LDA predicts that AlN in the flat-layer P6_3/mmc-type hexagonal structure (planarity imposed), 16.7% of cation sites occupied by Gd (cell and ions relaxed to zero stress, single Al40Gd8N48 SQS cell) (remark: not checked against measurements) has an a-axis lattice constant of 3.403 Å and a lattice parameter c of 4.319 Å.
r2SCAN predicts that Rh in Fm-3m has a cell parameter a of 3.806 Å. Measurements on it find a = 3.803 Å (fcc).
r2SCAN predicts that wurtzite Al0.67Sc0.33N alloyed with Ca at 8.33% of the metal sites and O at 8.33% of the non-metal sites (cell and ions relaxed to zero stress, single Al28Sc16Ca4N44O4 SQS cell) (remark: not checked against measurements) has an a-axis lattice constant of 3.317 Å and a lattice parameter c of 5.045 Å.
r2SCAN gives rock salt Al0.83Sc0.17N with In on 12.5% of the cation sites (stress-free, one quasi-random Al34Sc8In6N48 cell) (remark: not checked against measurements) an a-axis lattice constant of 4.223 Å.